First-principles data

| compound | symmetry | case | method | result | experiment |
|---|---|---|---|---|---|
| cubic perovskite TaLiO3 | - | - | DFT (PBEsol) | computed bandgap 2.28 eV | TaLiO3 (R3c): optical gap 4.64 eV (single crystal, optical absorption) |
| Ta2BaLi2O7 | I4/mmm | +1.5% strain along [110], no Poisson relaxation | SCAN | me* 0.45 m_0 | - |